Simulation summary

GGA-PBEsol predicts that Mg2ScPd9 (R-3m) (at 12 GPa) has a computed band gap of 0.00 eV.
rVV10 gives α-CF4 (C2/c) (remark: doubtful: two programs disagree under rVV10) a volume of 12.0 Å³ per atom. In the lab, it shows a volume of 13.32 Å³/atom (diffraction).
PET-OMat-S (machine-learned potential) predicts that Mn3Al5 (P4/mmm) has a lowest optical phonon at the zone centre (negative if imaginary) of 102.8 cm⁻¹.
HSE06 predicts that Mg7MnO8 (P4/mmm) (+1% [110] uniaxial strain) has a net moment of 0.31 μB per atom.
optB88-vdW+SOC gives TiIr2Ge (Fm-3m) (cell parameters taken from FeIr2Ge) a density of states within about 0.2 eV of the Fermi level of 1.310 states/eV per atom.
LDA predicts that Hf4BO3 (Pm-3m) (remark: doubtful: it includes the strain energy of another functional's geometry) has an energy of formation of -2.20 eV per atom.
HSE06 gives HfZr2VN4 (Cm) a net moment of 0.00 μB per atom.
PET-OMat-S (machine-learned potential) gives MoVGaC (P-3m1) a volume of 12.7 Å³ per atom.